DFT results

Within r2SCAN meta-GGA, K2ZrWO6 (space group P4/mmm) (at 12 GPa) is found to have a change in volume of -6.001 %. SrAg₄BaO₄ (space group C2, No. 5) was studied in MACE-MPA-0 (machine-learned potential) (remark: without LO-TO splitting), where its highest zone-center phonon equals 493 cm-1. Within DFT (PBE), gamma-CuI (space group F-43m) (remark: doubtful) is found to have a mean distance to the nearest neighbour of 2.645 Å, a lattice constant a of 6.109 Å and a mean distance from the I site to its 4 nearest neighbours of 2.645 Å. When it is measured, a = 6.05 Å (zincblende, 298 K). Mo₄Se₇Te (space group Pm, No. 6) ((001) biaxial strain, ε∥ = +4.5%, ε⊥ = 0) was studied in PBE+D3(BJ), where its mean distance to the nearest neighbour equals 2.575 Å, its shortest distance from Se to its first shell of neighbours equals 2.551 Å and its longest distance from Se to its first shell of neighbours equals 2.569 Å. Fe₄SeTe₃ (space group P4mm, No. 99) was studied in LDA (VWN), where its density of states within about 0.2 eV of the Fermi level equals 0.873 states/eV per atom, its spin polarisation near the Fermi level equals -5.32 % and its largest spin moment on one atom equals 1.930 μB. Within DFT (PBE), BaCrO₂ (space group P4/mmm, No. 123) is found to have a volume of 15.6 Å³/atom. Na2BiAsSnS6 (space group P3) was studied in MACE-MPA-0 (machine-learned potential), where its shear modulus (Hill average) equals 9.78 GPa, its Young's modulus (Hill average) equals 26.15 GPa, its elastic constant C11 equals 59.80 GPa, its elastic constant C12 equals 26.24 GPa, its elastic constant C13 equals 11.20 GPa and its elastic constant C33 equals 36.40 GPa. Within r²SCAN+D3(BJ), CaSn₂ZnO₄ (space group P4mm, No. 99) (under 2 GPa) is found to have a volume of 14.3 Å³/atom. Within DFT (PBEsol), cubic Rb₂Se (remark: without LO-TO splitting) is found to have a highest zone-center phonon of 100 cm-1. Within DFT (PBEsol), WNbCrN3 (space group Imm2) is found to have a magnetic moment of 0.46 μB/atom. Within PET-OMAD-S (machine-learned potential), AlGa₅N₆ (space group Cm, No. 8) is found to have a bulk modulus of 185 GPa. Ba₂FeTeO₆ (space group Fm3̄m, No. 225) was studied in DFT (PBEsol), where its density equals 6.749 g/cm³, its mean distance to the nearest neighbour equals 2.207 Å, its lattice constant a equals 8.170 Å and its mean distance from the Ba site to its 12 nearest neighbours equals 2.888 Å. KScSn₂O₆ (space group Pmm2, No. 25) ((010)-plane biaxial strain: -0.75%) was studied in DFT (PBE), where its lattice constant a equals 3.424 Å, its lattice constant b equals 7.853 Å, its lattice constant c equals 5.173 Å, its density equals 4.984 g/cm³, its mean distance to the nearest neighbour equals 2.093 Å and its shortest distance from Sn to its first shell of neighbours equals 1.985 Å. Within DFT-LDA, Na₂Zn₂O₃ (space group P4₃2₁2, No. 96) ((100)-plane biaxial strain: +1%) is found to have a calculated smallest direct gap of 1.165 eV. Within DFT (PBEsol), K₄InTaCl₁₂ (space group R3̄m, No. 166) is found to have a formation energy of -1.63 eV/atom. In4PbSi (space group R3m) was studied in vdW-DF-cx, where its volume equals 27.4 Å³/atom. Ta₃S₂ (space group Aem2, No. 39) ((100)-plane biaxial strain: -1.5%) was studied in DFT (PBE), where its energy relative to the unstrained cell equals 6.692 meV/atom and its mean in-plane stress, positive in tension equals -4.010 GPa. KAg₂PS₄ (space group I4̄2m, No. 121) was studied in DFT (PBE) (remark: without LO-TO splitting), where its highest zone-center phonon equals 497 cm-1. Within r2SCAN meta-GGA, scheelite-type HfGeO₄ (under +4.5% shear between [100] and [001]) is found to have an energy relative to the unstrained cell of 5.503 meV/atom and a shear stress of 3.783 GPa. Within DFT (PBE), In2Ga2PSbAs2 (space group C2) (+1.5% uniaxial strain along [010]) is found to have an energy relative to the unstrained cell of 1.069 meV/atom and a uniaxial stress, positive in tension of 0.880 GPa. Within SCAN, NbWCAs (space group Pmma, No. 51) (remark: doubtful: it includes the strain energy of another functional's geometry) is found to have a formation energy of -0.01 eV/atom. orthorhombic SiS2 (space group Ibam) was studied in PBE+D3, where its volume equals 25.0 Å³/atom. When it is measured, the volume is 24.65 Å³/atom (diffraction). Within DFT (PBE), MoOBr (space group F-43m) (remark: not the ground state) is found to have a volume of 22.6 Å³/atom. Rb₂CsScF₆ (space group I4/m, No. 87) was studied in PET-MAD-S 1.6+D3(BJ) (machine-learned potential), where its volume equals 20.0 Å³/atom. Within r2SCAN meta-GGA, In₅GaAlN₇ (space group R3m, No. 160) (remark: doubtful: the gap is so narrow that the bands may be inverted) is found to have a hole mass (harmonic mean over directions) of 0.116 m_e. ReSSe (space group P3̄m1, No. 164) was studied in PBE+D3(BJ), where its bulk modulus equals 55 GPa. Within PET-OMAD-S (machine-learned potential), Ca₂CuO₂Cl₂ (space group I4/mmm, No. 139) ((001)-plane biaxial strain: +2.4%) is found to have a volume of 15.9 Å³/atom. When unstrained Ca2CuO2Cl2 (I4/mmm) is measured, the volume is 15.99 Å³/atom (diffraction). TaZr₂C₃ (space group P6̄m2, No. 187) was studied in r2SCAN meta-GGA (remark: doubtful: it includes the strain energy of another functional's geometry), where its formation energy equals -0.74 eV/atom. GeSi5 (space group C2/m) (+3.6% biaxial strain in the (100) plane) was studied in PET-OMat-S (machine-learned potential), where its volume equals 21.9 Å³/atom. InGaN₂ (space group P3m1, No. 156) ((101̄0)-plane biaxial strain: +1%) was studied in GW (G0W0 from PBE), where its calculated smallest direct gap equals 0.389 eV. As measured, In0.5Ga0.5N (alloy, wurtzite, P63mc) has a band gap of 1.75 eV (film, 295 K, optical absorption). GaY₂N₃ (space group P3m1, No. 156) was studied in WC (remark: doubtful: it includes the strain energy of another functional's geometry), where its formation energy equals -1.28 eV/atom. Ti₄AlSi₃ (space group Pm, No. 6) ((010)-plane biaxial strain: -2.4%) was studied in MACE-MPA-0 (machine-learned potential), where its volume equals 14.8 Å³/atom.